Calculated properties

NbCl3Br (space group C2/m, No. 12)
functional: rev-vdW-DF2
volume: 25 Å³ per atom

ordered Si0.25Ge0.75C (space group Cm, No. 8)
functional: DFT-PBEsol
volume: 11 Å³ per atom

CaSnSeS (space group I-4m2)
functional: vdW-DF2
volume: 28 Å³ per atom

BaMo2O6 (space group C2/m, No. 12)
functional: DFT-PBEsol
volume: 15 Å³ per atom

YURh4B4C2 (space group Cmmm, No. 65)
functional: DFT-r2SCAN
remark: doubtful
volume: 12 Å³ per atom

L12 Pt3In (space group Pm-3m, No. 221)
functional: DFT-PBEsol
volume: 16 Å³ per atom
measured: volume = 15.86 Å³/atom (diffraction)

Cs2HfCl5I (space group I4mm, No. 107)
functional: DFT-PBEsol
volume: 33 Å³ per atom

Sc8Te3Se9 (space group C2)
functional: DFT-r2SCAN
volume: 26 Å³ per atom

HfGe (space group Fm-3m, No. 225)
functional: DFT-HSE06
volume: 20 Å³ per atom

Pb2CdS3 (space group Imm2, No. 44)
functional: DFT-PBEsol
volume: 24 Å³ per atom

In2CS (space group P-4m2, No. 115)
functional: MS1
volume: 21 Å³ per atom

ordered ScMnSi0.75Ge0.25 (space group Pm, No. 6)
functional: DFT-PBEsol
volume: 15 Å³ per atom

BaSr4Zn (space group P4/mmm, No. 123)
functional: r2SCAN+SOC
volume: 48 Å³ per atom

LaBiO4 (space group C2/c, No. 15)
functional: DFT-HSE06
volume: 15 Å³ per atom

In3Al2B3P8 (space group P222)
functional: MS2
volume: 18 Å³ per atom

ordered CdSe0.2S0.4Te0.4 (space group Cm, No. 8)
functional: SevenNet-l3i5+D3(BJ) (machine-learned potential)
volume: 29 Å³ per atom

Au4InSnSb2 (space group Fmmm, No. 69)
functional: DFT-r2SCAN
volume: 23 Å³ per atom

Cr2Pd6Ni (space group Fmmm, No. 69)
functional: DFT-r2SCAN
remark: not the ground state; doubtful
volume: 14 Å³ per atom

Sc8AlInSe2S4 (space group C2/m)
functional: HISS
volume: 20 Å³ per atom

α-CuInSe2
functional: DFT-HSE06
volume: 25 Å³ per atom
measured: volume = 24.24 Å³/atom (diffraction)

Cs2RhF4Cl2 (space group I4/mmm, No. 139)
functional: r2SCAN+D3(BJ)-ATM
volume: 23 Å³ per atom

ordered In0.4Al0.6P0.8As0.2 (space group Imm2, No. 44)
functional: DFT-PBEsol
volume: 23 Å³ per atom

NaLi2Ca6N3Te3 (space group C2/m, No. 12)
functional: DFT-r2SCAN
volume: 21 Å³ per atom

OsO2Cl2 (space group Fmmm, No. 69)
functional: r2SCAN+D3(BJ)
volume: 19 Å³ per atom